First-principles data

hexagonal CaYPt₄Sn₂ (P6̄m2, no. 187), (112̄0) slab, 4.5 Å film by DFT-r2SCAN (remark: doubtful) -> DOS within ~0.2 eV of E_F 0.552 states/eV per atom
hexagonal Hf₂Mn₃Fe (P6₃/mmc, no. 194), (101̄0) slab, 4.2 Å film by PBEsol+DMFT -> largest paramagnetic-state d-shell local moment at long times 3.677 μB, maximum equal-time d-shell moment 3.797 μB
tetragonal V₁₀MnCuSi₄ (I4̄2m, no. 121) by DFT-PBEsol -> E_mix (ref. V₅MnSi₂ and V₅CuSi₂, both P4̄m2) -10.60 meV per atom
rhombohedral In₈P₃As₄Sb (R3m, no. 160), neutral missing P atom (site 1 of 3), 48-atom cell by DFT (LDA) (remark: doubtful) -> total spin moment per cell 0.000 μB, largest local spin magnetic moment μ_spin 0.000 μB
triclinic SnGe₈Si₃ (P1, no. 1), Ga replacing Ge (site 6 of 8), 1 in 16 by PET-OMAD-S (machine-learned potential) -> substitution energy 0.08 eV
tetragonal SnGeSi₂O₈ (P4̄, no. 81), N replacing O (next to 1 Si), 1 in 16 by optB86b-vdW -> total spin moment per cell 1 μB, largest local spin magnetic moment μ_spin 0.560 μB
tetragonal LaRuAsO (P4/nmm, no. 129) by DFT-r2SCAN -> formation enthalpy -2.10 eV/atom
bilayer manganite Sr₂LaMn₂O₇, neutral missing O atom (site 2 of 3), 48-atom cell by DFT-r2SCAN -> mean radial displacement of the defect's first coordination shell (positive outward) 0.084 Å, maximum change in position of a host atom 0.247 Å
hexagonal HfPtGe (P6̄2m, no. 189) by r2SCAN-L -> DOS within ~0.2 eV of E_F 0.356 states/eV per atom
monoclinic TiZr₂TaSe₈ (C2/m, no. 12), Br replacing Se (site 1 of 4), 1 in 16 by MS1 -> DOS within ~0.4 eV of E_F 0.289 states/eV per atom
tetragonal Ba₂MgAl₇ (P4̄m2, no. 115), neutral missing Al atom (site 1 of 5), 30-atom cell, from the pure elements by DFT-r2SCAN -> E_form 2.21 eV
cubic Ba₂RuFeO₆ (Fm3̄m, no. 225), N replacing O, 1 in 24 by DFT-r2SCAN (remark: not the ground state) -> DOS within ~0.4 eV of E_F 0.141 states/eV per atom, near-E_F spin polarization -29.63 %, largest local spin magnetic moment μ_spin 3.961 μB
orthorhombic thallium(III) fluoride (Pnma, no. 62), (010) slab, 10.6 Å film by DFT-r2SCAN -> ionization potential (IP) 10.07 eV
alpha-cristobalite germanium dioxide, Li replacing Ge, 1 in 8 by HISS -> calculated largest gap near E_F 3.586 eV, calculated E_gap (HOMO-LUMO) 0.318 eV, total spin moment per cell 1 μB, largest local spin magnetic moment μ_spin 0.427 μB; vs experimental value: undoped GeO2 (rutile, P42/mnm): band gap = 4.6 eV (single crystal, spectroscopic ellipsometry)
rhombohedral ScPt₄Al₃ (R3̄m, no. 166), (112̄0) slab, 8.6 Å film by DFT-HSE06 -> DOS within ~0.2 eV of E_F 0.330 states/eV per atom
rhombohedral PbSnTe₂ (R3m, no. 160), neutral Sn-on-Pb antisite, 28-atom cell, from the pure elements by DFT-r2SCAN -> E_form 0.47 eV
tetragonal K₃ZnH₅ (I4/mcm, no. 140) by DFT-PBEsol -> hole effective mass m_h* harmonically averaged over directions 1.589 m_0
AgLiCdSiSe2S2 (P1) by mBJ (remark: doubtful) -> hole effective mass m_h* harmonically averaged over directions 1.260 m_0
Pb2CdSSe2 (I4mm), (100) surface, 8.4 Å film by DFT-HSE06 -> ionization potential (IP) 5.21 eV
tetragonal PtAu₂ (I4/mmm, no. 139) by DFT-HSE06 -> DOS within ~0.4 eV of E_F 0.314 states/eV per atom
Mg2Pb2SnS5 (R3m), neutral S vacancy (site 5 of 5), 30-atom cell, from the pure elements by DFT (LDA) (remark: doubtful: it includes the strain energy of another functional's geometry) -> E_form 2.87 eV
monoclinic hafnium oxide (C2/m, no. 12), (100) slab, 5.2 Å film by DFT-HSE06 -> EA 2.68 eV; vs experimental value: HfO2 (phase not stated): electron affinity = 2.7 eV
tetragonal MnNiN₂ (I4̄2d, no. 122), Pt replacing Ni, 1 in 8 by DFT-r2SCAN -> substitution energy 1.57 eV
AgAuO3 (Cc) by DFT-HSE06 -> calculated bandgap 2.03 eV